DFT results

1. Zr2As3NS12 (Pm): r²SCAN D_calc 2.938 g/cm^3, average nearest-neighbor distance 2.104 Å, a-axis lattice constant 6.638 Å, length of lattice vector b 9.561 Å, c-axis length 7.220 Å, ∠(a, c) of the conventional cell 96.14 deg
2. NiPS3 (No. 12): rev-vdW-DF2 D_calc 3.407 g/cm^3, average nearest-neighbor distance 2.124 Å, a-axis lattice constant 5.786 Å, length of lattice vector b 10.03 Å, c-axis length 6.531 Å, ∠(a, c) of the conventional cell 107.0 deg; vs expt.: a = 5.808, b = 10.095, c = 6.63 Å (powder X-ray diffraction, on the paper's own axes)